formula & space group & case & expt. & functional & remark & result \\
\hline
GeSc$_2$Te$_4$ & - & 2D sheet & - & WC & doubtful: the k-mesh, or the interpolation on it, may be too coarse & E$_{vac}$ − E$_F$ 5.12 eV \\
In2NP & P3m1 & on the lattice of In2NAs & - & DFT-LDA & - & DOS within ~0.2 eV of E$_F$ 0.146 states/eV per atom \\
ZrLiSiAs & P4/nmm & - & - & SevenNet-l3i5 (machine-learned potential) & - & min. optical phonon freq. at Γ (imag. as negative) 80.30 cm⁻¹ \\
CoNiSiS$_4$ & Cm & - & - & MACE-MPA-0 (machine-learned potential) & without LO-TO splitting & maximum zone-center phonon frequency (no LO-TO splitting) 353 cm⁻¹ \\
Sc$_2$NbSbO$_8$ & Cm & - & - & DFT (PBEsol) & - & CBM effective mass 0.97 m₀ \\
WS$_2$ & - & 2D sheet, -2% biaxial strain in its plane & - & PET-MAD-S 1.6 (machine-learned potential) & - & strain energy 14.85 meV/atom; mean in-plane 2D stress (positive = tensile) -4.104 N/m \\
SnZnSSe & P4/mmm & - & - & DFT (PBEsol) & - & DOS within ~0.2 eV of E$_F$ 0.229 states/eV per atom; Fermi-surface average of v$_F$ 8.307 10⁵ m/s \\
MgZnO2 & P3m1 & +1% biaxial strain in the (0001) plane & - & rigid-ion Morse (force field) & - & strain energy 1.022 meV/atom; mean in-plane stress σ$_∥$ (positive = tensile) 1.341 GPa \\
SnGeO$_2$S$_2$ & Cmmm & - & - & MACE-MPA-0 (machine-learned potential) & - & min. optical phonon freq. at Γ (imag. as negative) -55.62 cm⁻¹ \\
GeBiSb$_3$Se$_7$ & P3m1 & - & - & DFT-LDA & doubtful & elastic stiffness constant C$_{44}$ 40.31 GPa; isotropic Poisson ratio (VRH) 0.233 \\
ScTaO4 & Pmn21 & - & - & SevenNet-l3i5 (machine-learned potential) & - & min. optical phonon freq. at Γ (imag. as negative) 22.34 cm⁻¹ \\
MnCrP$_8$ & C2 & - & - & DFT (PBEsol) & - & formation enthalpy -0.38 eV per atom \\
6H-SiC & - & started as P63mc & Debye temperature = 1200 K (6H, 300 K); SiC (phase not stated): transverse speed of sound = 7640 m/s (ceramic, density 3.1 g/cm3, acoustic microscopy pulse echo) & PBE+D3 & - & aggregate shear-wave velocity V$_S$ 7.782 km/s; Debye temperature derived from elastic moduli 1168 K \\
wurtzite CdS & - & started as wurtzite & - & TPSS & doubtful: it includes the strain energy of another functional's geometry & total-energy difference E − E_P63mc -2.05 meV/atom \\
Li$_2$AgPb & F$\bar{4}$3m & - & volume = 18.61 Å³/atom (diffraction) & SCAN & - & cell volume per atom 18.3 Å^3/atom \\
Zr2MoRu3Si3 & Amm2 & - & - & DFT-LDA & - & formation enthalpy -0.78 eV per atom \\
RbScRu$_2$O$_6$ & P4/mmm & - & - & SevenNet-l3i5 (machine-learned potential) & - & cell volume per atom 12.0 Å^3/atom \\
In$_5$P$_4$As & R3m & - & - & PET-MAD-S 1.6 (machine-learned potential) & - & cell volume per atom 26.2 Å^3/atom \\
TiTa$_3$Nb$_2$C$_3$ & Cm & +2% biaxial strain in the (001) plane, other dimensions held & - & r2SCAN meta-GGA & - & DOS within ~0.2 eV of E$_F$ 0.424 states/eV per atom; strain energy 19.09 meV/atom; mean in-plane stress σ$_∥$ (positive = tensile) 10.52 GPa \\
MgZn3O4 & I-42m & +3% biaxial strain in the (001) plane & - & SevenNet-l3i5 (machine-learned potential) & - & strain energy 6.022 meV/atom; mean in-plane stress σ$_∥$ (positive = tensile) 2.504 GPa \\
TaSi5C6 & P3m1 & - & - & optB86b-vdW & doubtful: it includes the strain energy of another functional's geometry & formation enthalpy -0.14 eV per atom \\
Zr$_2$NbVSi$_4$ & Pmmm & - & - & DFT (PBE) & - & formation enthalpy -0.37 eV per atom \\
As$_2$S$_3$ & C2/m & - & As2S3 (P21/c): volume = 23.14 Å³/atom (diffraction) & r2SCAN+D3(BJ) & - & cell volume per atom 21.7 Å^3/atom \\
NaCl-type CdSe & - & - & bulk modulus = 74 GPa (6-coordinate, high-pressure phase) & r2SCAN+rVV10 & - & bulk modulus B$_0$ 74 GPa \\
Y$_2$CoSiGe & C2/m & - & - & DFT (PBE) & - & net magnetization 0.00 μB/atom \\
gray Se & - & +1% uniaxial strain along [11-20] & - & PBE+D3+SOC & doubtful: it relaxed to a cell whose proportions differ from the given one's by over 8% & CBM effective mass 0.08 m₀ \\
NaLiNb2O6 & R3 & -1.6% biaxial strain in the (11-20) plane & - & DFT (PBE) & - & strain energy 3.867 meV/atom; mean in-plane stress σ$_∥$ (positive = tensile) -3.243 GPa \\
Cs$_6$ZnSnS$_6$ & Cm & -2.4% biaxial strain in the (100) plane & - & PET-MAD-S 1.6 (machine-learned potential) & - & cell volume per atom 35.6 Å^3/atom \\
MoWTe$_4$ & P$\bar{3}$m1 & - & - & DFT-LDA & - & calculated direct gap E$_g$,dir 0.904 eV \\
VI2 & P-3m1 & - & - & PBE+U & - & calculated VBM–CBM gap 2.71 eV \\
Fe$_5$Co$_2$MnNi$_2$ & P4/mmm & -1% uniaxial strain along [100] & - & CHGNet 0.3.0 (machine-learned potential) & - & cell volume per atom 11.3 Å^3/atom \\
In$_2$Ga$_3$AlN$_6$ & P3m1 & - & - & DFT (PBEsol) & - & bulk modulus B$_0$ 166 GPa \\